BLYP gives Co₂Ni₃Si₁₀ (I4/mmm) (pressurized to 6 GPa) a calculated VBM–CBM gap of 0.00 eV.
optB86b-vdW predicts that Pd2Ge (P63/mmc) (at 6 GPa) has a near-Fermi-level density of states (DOS, window half-width ≈ 0.2 eV) of 0.498 states/eV per atom.
GGA-PBE predicts that Ge3C (C2/m) (-2% biaxial strain in the (010) plane) has an average volume per atom of 16.9 Å3/atom.
PBE+D4 predicts that Mg₂AgCd (Fm3̄m) (uniaxial [111] strain of -1%) has a near-Fermi-level density of states (DOS, window half-width ≈ 0.2 eV) of 0.273 states/eV per atom and a mean Fermi speed of 12.60 10⁵ m/s.
r²SCAN gives L12 PtCu₃ a near-Fermi-level density of states (DOS, window half-width ≈ 0.2 eV) of 0.399 states/eV per atom.
GGA-PBEsol gives stannite Cu2HgSiTe4 (I-42m) (-3.6% biaxial strain in the (001) plane) (remark: without LO-TO splitting) a top zone-centre optical mode of 366 1/cm.
PET-OMAD-S (machine-learned potential) predicts that R8 Si (R-3) (at 5 GPa) (remark: without LO-TO splitting) has a top zone-centre optical mode of 518 1/cm. As measured, Si (Fd-3m) at ambient pressure has a highest zone-centre phonon of 520 cm⁻¹ (Raman scattering).
GGA-PBE predicts that zinc-blende GaP (F4̄3m) has an average volume per atom of 20.9 Å3/atom. In the lab, it shows a volume of 20.24 Å³/atom (diffraction).
r2SCAN+D3(BJ)-ATM predicts that ZrSn3S8 (R-3m) (+1.6% uniaxial strain along [0001]) has a lowest optical phonon frequency at Γ (imaginary shown as negative) of 23.93 1/cm.
HSE06@PBE predicts that Cd₂SeTe (P3m1) has a calculated VBM–CBM gap of 1.00 eV.
LDA+U predicts that MgHfO₃ (Cmce) has a mh* (harmonic average over directions) of 1.415 m0.
r2SCAN+rVV10 predicts that MnAl (Pm3̄m) has a magnetic moment per atom of 1.60 μB/atom.